We ran r2SCAN+U on ZnV2O6 (space group No. 60) and found that its B_0 is 162 GPa. As measured, ZnV2O6 (monoclinic ambient phase, C2/m) has a bulk modulus of 129 GPa (300 K, high-pressure synchrotron powder XRD).

When NaAgCl4 (space group No. 14) is calculated with r2SCAN+rVV10, the volume is 24.1 Å^3/atom.

When Ta5B6 (space group No. 65) is calculated with r²SCAN, the heat of formation is -0.85 eV per atom.

We ran r²SCAN on a (110) slab of BaAl2Ti2O8 (space group No. 15) and found that its surface formation energy is 0.99 J/m2.

When a (221) slab of B20 ReSi is calculated with GGA-PBEsol, the surface formation energy is 2.76 J/m2.

We ran r²SCAN on NiAuBi2 (space group P-3m1) and found that its B_0 is 89 GPa.

We ran HSE on YAgTe2 (space group No. 113) and found that its hole Fermi surface complexity factor (HSE06) is 1.0, its m_h* in the lightest direction (HSE06) is 0.33 m_0, its HSE06 hole effective mass along the heaviest direction is 0.48 m_0, its minimum vertical separation between the two highest valence bands near the VBM (HSE06) is 0.03 eV, its assured HSE06 complexity factor for holes is 1.0 and its assured hole density-of-states effective mass (HSE06) is 0.36 m_0.

When a (112) slab of La2MgAl7 (space group No. 115) is calculated with r2SCAN+rVV10, the vacuum work function is 4.11 eV.

When Sr16AlGe7O32 (space group No. 1) is calculated with r2SCANh, the theoretical band gap is 1.95 eV.

When a (012) slab of Ba2CuSn3 (space group No. 69) is calculated with r²SCAN, the surface formation energy is 0.60 J/m2.

We ran r²SCAN on a neutral v_O center in K2Si4O9 (space group No. 2) (O-rich) and found that its defect formation energy is 5.36 eV.

When a (10-10) slab of ordered Hf0.75Zr0.25N (space group No. 194) is calculated with RPBE, the DFT-RPBE adsorption energy E_ad of molecularly adsorbed N2 is -0.86 eV.

We ran r²SCAN on a (001) slab of RuAsSe (space group No. 14) and found that its surface formation energy is 1.09 J/m2.

We ran HSEsol on ordered Mg0.125Zn0.875O (space group No. 8) and found that its heat of formation is -1.74 eV per atom.

When a (10-10) slab of Zr2Fe3Al (space group No. 194) is calculated with r²SCAN, the vacuum work function is 3.78 eV.

We ran r2SCAN+U, scaled to measurement on MgSbS2Cl (space group No. 12) and found that its Mn²⁺ emission energy (r2SCAN+U) is 1.91 eV.